Zr₆NiTe₂ (No. 189), (0001) plane strained biaxially by +3.6%, remaining dimensions unchanged by DFT (LDA) => average DOS within approximately ±0.2 eV of the Fermi level 0.698 states/eV per atom
β-FeB (No. 62), -2.4% equibiaxial strain in (100) by DFT (PBE) => average DOS within approximately ±0.2 eV of the Fermi level 0.725 states/eV per atom, spin polarization near the Fermi level -72.06 %, largest single-site spin moment (m_max) 1.246 μ_B, mean biaxial stress (tension positive) -11.34 GPa [experiment: unstrained FeB (Pnma): ordered moment = 1.1 μB (for Fe, 4 K, magnetisation)]
Hf₂VSe₆, ultrathin sheet, +1.2% in-plane biaxial strain by WC => average DOS within approximately ±0.2 eV of the Fermi level 0.526 states/eV per atom, spin polarization near the Fermi level 84.70 %, largest single-site spin moment (m_max) 1.161 μ_B
RuCuAl (No. 107) by DFT (r2SCAN) => average DOS within approximately ±0.2 eV of the Fermi level 0.939 states/eV per atom, mean magnitude of the group velocity on the Fermi surface 3.070 10⁵ m/s
TaNbV₃Mn (No. 160), +1% equibiaxial strain in (0001) by WC => average DOS within approximately ±0.2 eV of the Fermi level 0.518 states/eV per atom
LaRu₂Ge₂ (No. 139) by DFT (PBE) => average DOS within approximately ±0.2 eV of the Fermi level 0.465 states/eV per atom
MnReS₄ (No. 10) by DFT (PBEsol) => average DOS within approximately ±0.2 eV of the Fermi level 0.358 states/eV per atom, spin polarization near the Fermi level -15.27 %, largest single-site spin moment (m_max) 0.928 μ_B
Hf₂ZrCN₂ (No. 139) by WC => average DOS within approximately ±0.2 eV of the Fermi level 0.254 states/eV per atom
Mo₃Ir (No. 223), (001) plane strained biaxially by +2.4%, remaining dimensions unchanged by DFT (r2SCAN) => average DOS within approximately ±0.2 eV of the Fermi level 1.175 states/eV per atom
CaF2-type PtAl₂ by DFT (PBEsol) => average DOS within approximately ±0.2 eV of the Fermi level 0.390 states/eV per atom, mean magnitude of the group velocity on the Fermi surface 9.981 10⁵ m/s, G_VRH 41.98 GPa, polycrystalline Young's modulus (Hill) 114.5 GPa, C11 186.9 GPa, C12 116.1 GPa
TaNbAsP (Imm2) by WC => average DOS within approximately ±0.2 eV of the Fermi level 0.177 states/eV per atom
Pd₂GeSi (No. 31) by DFT (PBE) => average DOS within approximately ±0.2 eV of the Fermi level 0.306 states/eV per atom
face-centered cubic Mg by DFT (r2SCAN) => average DOS within approximately ±0.2 eV of the Fermi level 0.426 states/eV per atom, mean magnitude of the group velocity on the Fermi surface 11.79 10⁵ m/s, G_VRH 16.41 GPa, polycrystalline Young's modulus (Hill) 43.26 GPa, C11 48.28 GPa, C12 35.22 GPa [experiment: Mg (P63/mmc): shear modulus = 16.7 GPa (polycrystal, 99.9+% purity), Young's modulus = 45 GPa (soft)]
Ge2S2TeSe, sheet, -0.8% biaxial strain in its plane by revPBE => average DOS within approximately ±0.2 eV of the Fermi level 0.308 states/eV per atom
Ag₃P (No. 25) by DFT (PBEsol) => average DOS within approximately ±0.2 eV of the Fermi level 0.304 states/eV per atom
IrAg (No. 65) by DFT (LDA) => average DOS within approximately ±0.2 eV of the Fermi level 1.131 states/eV per atom, mean magnitude of the group velocity on the Fermi surface 3.722 10⁵ m/s